Simulation summary

According to rev-vdW-DF2, trigonal HfMo3Se2Te6 (P3m1) (uniaxially strained by +2.4% along [0001]) has a V/N of 25.8 Å³/atom.
According to HSE06, MAX-phase Ti2GaN (uniaxially strained by -0.8% along [1-100]) has a V/N of 12.7 Å³/atom.
At the PET-OMat-S+D3(BJ) (machine-learned potential) level, tetragonal Y3Sc2In2N7 (I4/mmm) shows a V/N of 13.1 Å³/atom.
At the PET-OMAD-S (machine-learned potential) level, orthorhombic NbV5 (Cmmm) (-0.5% (001) biaxial strain) shows a V/N of 13.7 Å³/atom.
According to PET-OMat-S (machine-learned potential), orthorhombic V3PbC (Cmcm) (P = 4 GPa) has a V/N of 14.1 Å³/atom.
According to PBEsol, UAu4Al (F-43m) has a V/N of 19.3 Å³/atom.
According to PBEsol, cubic LiLuRhSb (F-43m) has a V/N of 17.0 Å³/atom.
At the HISS level, tetragonal TaCo4Al5 (P4/mmm) shows a V/N of 12.0 Å³/atom.
According to PET-OMat-S (machine-learned potential), monoclinic Fe3Ni7 (C2/m) (+1.5% (001) biaxial strain) has a V/N of 11.3 Å³/atom.
At the PBEsol level, B2 MgLa shows a V/N of 29.8 Å³/atom. In the lab, it shows a volume of 31.05 Å³/atom (diffraction).
According to MACE-MPA-0 (machine-learned potential), Mg4Ge3Se5Te2 (R3m) (-2% biaxial strain in the (0001) plane) has a V/N of 22.9 Å³/atom.
At the MACE-MPA-0 (machine-learned potential) level, Zn3Ga3Si2TaO14 (P321) shows a V/N of 11.6 Å³/atom.
At the PET-OMAD-S (machine-learned potential) level, tetragonal Nb3Au2 (I4/mmm) (uniaxially strained by +1.5% along [001]) shows a V/N of 17.3 Å³/atom. Experimentally, unstrained Nb3Au2 (I4/mmm) has a volume of 17.34 Å³/atom (diffraction).
At the PET-OMat-S (machine-learned potential) level, orthorhombic Co2RhNi2Al5 (Amm2) (+1% (010) biaxial strain) shows a V/N of 12.4 Å³/atom.
According to PBEsol, monoclinic K2SnSeTe (P2_1/m) (uniaxially strained by +2.25% along [010]) has a V/N of 38.5 Å³/atom.
According to PBEsol, tetragonal Ga2Se2Te (I4_1md) (+0.5% (100) biaxial strain) has a V/N of 28.5 Å³/atom. Experimentally, unstrained Ga2Se2Te (I41md) has a volume of 28.26 Å³/atom (diffraction).
According to r²SCAN+D3(BJ)-ATM, In2Ga2NSb3 (R-3m) has a V/N of 21.4 Å³/atom.
According to PET-MAD-S 1.6+D3(BJ) (machine-learned potential), orthorhombic indium(III) telluride (Cmc2_1) has a V/N of 33.6 Å³/atom. When In2Te3 (F-43m) is measured, the volume is 35.18 Å³/atom (diffraction).
According to LDA, tetragonal SnGeSe4 (P-42c) (remark: doubtful: it relaxed to a cell whose proportions differ from the given one's by over 8%) has a V/N of 26.6 Å³/atom.
According to PBEsol, Fe2AlB2 MAB phase (uniaxially strained by +3.6% along [100]) has a V/N of 9.0 Å³/atom. In the lab, unstrained Fe2AlB2 (Cmmm) shows a volume of 9.28 Å³/atom (diffraction).
At the r²SCAN+rVV10 level, cubic WRh7 (Fm-3m) shows a V/N of 13.8 Å³/atom.
According to r2SCAN, orthorhombic Ga6AlN3As4 (Imm2) has a V/N of 17.2 Å³/atom.
According to PBEsol, Ag2SiS3 (P21/c) (+3% biaxial strain in the (001) plane) has a V/N of 21.0 Å³/atom.
At the PET-OMat-S (machine-learned potential) level, CaMg2CdTe3Se (Cmcm) shows a V/N of 27.5 Å³/atom.
At the MACE-MPA-0 (machine-learned potential) level, MgSc2Te4 (Ama2) shows a V/N of 38.7 Å³/atom.
At the PET-OMat-S (machine-learned potential) level, monoclinic ScIn2AlGaN5 (Cm) shows a V/N of 13.7 Å³/atom.
According to PBEsol, Nb8CuNi3Pt12 (R-3m) has a V/N of 15.3 Å³/atom.
According to MACE-MPA-0 (machine-learned potential), tetragonal Ru3ZnGe2 (P4/mmm) (P = 9 GPa) has a V/N of 13.3 Å³/atom.
At the r2SCAN level, tetragonal YRuIn5 (P4/mmm) shows a V/N of 22.9 Å³/atom.
At the r2SCAN level, triclinic Ag3AuHg2O8 (P-1) (uniaxially strained by -1% along [100]) shows a V/N of 13.0 Å³/atom.
According to EAM (force field), orthorhombic ZrCuAl (Imma) (uniaxially strained by -3% along [010]) has a V/N of 16.3 Å³/atom.
At the r2SCAN level, tetragonal CsRbH2Cl4 (I422) shows a V/N of 28.4 Å³/atom.